Computed values

Within DFT-PBEsol, Al3B5N8 (space group Cm) (-1% uniaxial strain along [100]) is found to have an orientationally averaged effective hole mass (harmonic average) of 0.722 m₀, a strain energy per atom of 1.231 meV per atom and a uniaxial stress (tension positive) of -5.164 GPa.
Within MACE-MPA-0 (machine-learned potential), Al1 Fe1 La2 O6 (space group P4/mmm) is found to have a polycrystalline shear modulus in the Voigt-Reuss-Hill approximation of 103.1 GPa, an E_VRH of 259.4 GPa, an elastic stiffness c11 of 307.1 GPa, an elastic stiffness c12 of 111.7 GPa, an elastic stiffness c13 of 116.7 GPa and an elastic stiffness c33 of 300.4 GPa.
Cu1 Ge1 In1 Se4 (space group I-4) (ε_biax = +1% in the (001) plane) was studied in PBE+D3(BJ), where its volume per atom equals 25.4 Å³ per atom.
A freestanding sheet of ordered Cd0.5Mg0.5Cl2 was studied in hybrid DFT (HSE06), where its ionization potential (IP) equals 8.92 eV.
Within DFT (r2SCAN), GeSiO4 (space group I-4m2) (remark: doubtful) is found to have an orientationally averaged effective hole mass (harmonic average) of 2.485 m₀.
Within revPBE, TiWN2 (space group P-3m1) (at 15 GPa) is found to have an electronic DOS in a window of about ±0.2 eV centered on the Fermi energy of 0.200 states/eV per atom.
Within DFT-PBEsol, tantalum pentoxide (Ta2O5) (space group Pmm2) (uniaxial strain ε = +1.5% along [010]) is found to have a calculated energy band gap of 1.92 eV. In the lab, unstrained Ta2O5 (phase not stated) shows a band gap of 4.2 eV (300 K).
ordered W0.5Mo0.5SSe (space group P-6m2) (ε_biax = -3% in the (0001) plane) was studied in DFT (LDA), where its strain energy per atom equals 30.64 meV per atom and its average in-plane stress (σxx + σyy)/2 (tensile > 0) equals -9.221 GPa.
Ag1 C1 Cd2 Cl1 (space group P4/mmm) was studied in MACE-MPA-0 (machine-learned potential), where its B0 equals 67 GPa.
Within DFT-PBEsol, Ba2 Bi1 O6 Ta1 (space group R-3) (ε_biax = -0.8% in the (0001) plane) is found to have a volume per atom of 15.4 Å³ per atom.
ordered In0.5Al0.5P0.5As0.5 (space group P3m1) (ε_biax = +1% in the (0001) plane) was studied in RPBE, where its volume per atom equals 25.9 Å³ per atom.
Within DFT-PBEsol, titanium aluminide (TiAl) (space group P-6m2) (ε_biax = +2% in the (0001) plane) is found to have an electronic DOS in a window of about ±0.2 eV centered on the Fermi energy of 1.337 states/eV per atom, a mean Fermi velocity ⟨vF⟩ of 2.843 10⁵ m/s, a strain energy per atom of 7.806 meV per atom and an average in-plane stress (σxx + σyy)/2 (tensile > 0) of 3.659 GPa.
Ge1 O4 Zn3 (space group Cm) (under 2 GPa) was studied in PBE+D3, where its volume per atom equals 12.8 Å³ per atom.
B2 Fe1 Pd3 (space group Fmm2) (keeping the FeNi3B2 lattice) was studied in DFT-PBE, where its calculated energy band gap equals 0.00 eV.
Within DFT-PBE, ordered Cd0.5Zn0.5O (space group R-3m) is found to have a B0 of 160 GPa.
Ag1 Li7 O4 (space group P2/m) was studied in DFT-PBEsol, where its calculated energy band gap equals 2.16 eV.
Within DFT-PBEsol, Al1 As2 Ga2 Sb1 (space group P3m1) (uniaxial strain ε = -3% along [11-20]) is found to have a strain energy per atom of 6.421 meV per atom and a uniaxial stress (tension positive) of -2.854 GPa.
Bi1 O6 Ru2 Ti1 (space group R3) was studied in MACE-MPA-0 (machine-learned potential), where its volume per atom equals 11.8 Å³ per atom.
Within DFT-PBEsol, cristobalite-type BPO4 (space group I-4) is found to have a formation energy per atom of -2.42 eV per atom.
C (space group Fd-3m) was studied in DFT (r2SCAN), where its volume per atom equals 5.6 Å³ per atom. When it is measured, the volume is 5.67 Å³/atom (313 K, diffraction).
Within DFT (LDA), C2 Ge1 Pb3 (space group P3m1) (under 2 GPa) is found to have a unit cell dimension a of 3.629 Å, a c-axis lattice parameter of 21.92 Å, a density ρ of 9.543 g/cm3, a mean NN distance of 2.387 Å, a shortest Ge nearest-neighbour distance of 2.730 Å and a maximum first-shell Ge–neighbour separation r_max of 3.096 Å.
Within DFT-PBEsol, Al2 B3 Ga1 P6 (space group P3m1) is found to have an elastic stiffness c33 of 307.2 GPa, an elastic stiffness c44 of 52.61 GPa, a Poisson's ratio (Voigt–Reuss–Hill average) of 0.231, a Vickers hardness HV from an empirical formula of 10.87 GPa, a polycrystalline P-wave velocity of 8.264 km s⁻¹ and a polycrystalline transverse sound velocity of 4.886 km s⁻¹.
Within DFT-PBEsol, W2N (space group I41/amd) is found to have a volume per atom of 11.9 Å³ per atom.
Within hybrid DFT (HSE06), As4 Si3 (space group P63/m) is found to have a calculated energy band gap of 0.00 eV.